First-principles data

According to r²SCAN, AlHfGe (#63) ((001) in-plane biaxial strain of -0.75%) has a density of electronic states g(E) within roughly 0.2 eV on either side of the Fermi level of 0.412 states/eV per atom, a strain energy of 1.090 meV/atom and an average in-plane stress (tensile positive) of -1.181 GPa.
According to r²SCAN, NiCo$_7$ (#187) has a density of electronic states g(E) within roughly 0.2 eV on either side of the Fermi level of 0.761 states/eV per atom, a spin polarization near E$_F$ of -67.99 % and a largest atomic spin magnetic moment of 1.852 μ_B.
At the PBEsol+SOC level, Co$_2$TiB$_4$ (#71) shows a density of electronic states g(E) within roughly 0.2 eV on either side of the Fermi level of 0.452 states/eV per atom.
According to PBEsol, RuPrBa$_2$O$_6$ (#123) (+1.5% uniaxial strain parallel to [100]) (remark: doubtful: the run may have ended in a false, metastable or unconverged electronic or spin state) has a density of electronic states g(E) within roughly 0.2 eV on either side of the Fermi level of 0.926 states/eV per atom, a spin polarization near E$_F$ of -15.73 %, a largest atomic spin magnetic moment of 1.025 μ_B, a strain energy of 13.89 meV/atom and a uniaxial tensile stress (negative in compression) of 3.477 GPa. Experimentally, unstrained RuPrBa2O6 (P21/c) has an ordered moment of 2.2 μB (powder, for Pr, 7 K, neutron diffraction).
According to PBEsol+SOC, Al$_8$V (#139) has a density of electronic states g(E) within roughly 0.2 eV on either side of the Fermi level of 0.610 states/eV per atom, a largest atomic spin magnetic moment of 0.710 μ_B and a max. abs. orbital moment on a single atom of 0.011 μ_B.
According to PBEsol, CuV$_3$Hf$_2$ (#166) has a density of electronic states g(E) within roughly 0.2 eV on either side of the Fermi level of 1.101 states/eV per atom.
At the PBEsol level, CoNbHfSi$_2$ (#119) shows a density of electronic states g(E) within roughly 0.2 eV on either side of the Fermi level of 1.074 states/eV per atom.
According to HSE06, SmAgAuGa2 (P4/nmm) has a density of electronic states g(E) within roughly 0.2 eV on either side of the Fermi level of 0.433 states/eV per atom, a spin polarization near E$_F$ of 7.59 % and a largest atomic spin magnetic moment of 5.911 μ_B.